Calculated properties

[r²SCAN-L] LiZrIrSi (F-43m, #216): volume = 14.9 Å³/atom
[HSE] Gd3Pb7 (Cmmm), on the lattice of Gd3Sn7: density of states within about 0.2 eV of the Fermi level = 0.352 states/eV per atom, spin polarisation near the Fermi level = -2.09 %, largest spin moment on one atom = 7.153 μB
[GGA-PBEsol] C11b Cr2Al (I4/mmm, #139): density of states within about 0.2 eV of the Fermi level = 0.856 states/eV per atom, mean Fermi velocity = 2.730 10⁵ m/s
[PET-MAD-S 1.6 (machine-learned potential)] TlIF6 (R-3m, #166): formation energy = -1.72 eV/atom
[r²SCAN] Ti5Al2C3 (R-3m, #166), +2% [11-20] uniaxial strain, lateral dimensions fixed: mean distance to the nearest neighbour = 2.258 Å, shortest distance from C to its first shell of neighbours = 2.069 Å, longest distance from C to its first shell of neighbours = 2.214 Å
[GGA-PBEsol] TiCoGe (P-62m, #189): density of states within about 0.2 eV of the Fermi level = 0.814 states/eV per atom, spin polarisation near the Fermi level = 5.99 %, shear modulus (Hill average) = 88.79 GPa, Young's modulus (Hill average) = 230.3 GPa, elastic constant C11 = 295.8 GPa, elastic constant C12 = 117.7 GPa
[GGA-PBEsol] Rb2ScSbSe4 (P2/m): shear modulus (Hill average) = 23.72 GPa, Young's modulus (Hill average) = 59.42 GPa, Poisson's ratio (Hill average) = 0.253, longitudinal speed of sound in a polycrystal = 3.876 km/s, transverse speed of sound in a polycrystal = 2.230 km/s
[GGA-PBEsol] CrRhPd6 (P4/mmm, #123), -3% equibiaxial strain in (110) (remark: doubtful): calculated band gap = 0.00 eV
[GGA-PBEsol] FeCo2Ge (P4/mmm, #123): net magnetic moment = 1.31 μB/atom; vs measured: FeCo2Ge (Fm-3m): saturation moment per atom = 1.42 μB (polycrystal, saturation magnetisation at 5 K)
[r²SCAN-L] YCu3P2 (P-3m1, #164): density of states within about 0.2 eV of the Fermi level = 0.066 states/eV per atom
[PET-OMat-S (machine-learned potential)] Ti2V2Si4As3P (I4mm, #107): elastic constant C44 = 86.97 GPa, Poisson's ratio (Hill average) = 0.221, longitudinal speed of sound in a polycrystal = 7.151 km/s, transverse speed of sound in a polycrystal = 4.281 km/s, elastic Debye temperature = 572.6 K
[GGA-PBEsol] K2TeF2Cl4 (I4/mmm): volume = 25.3 Å³/atom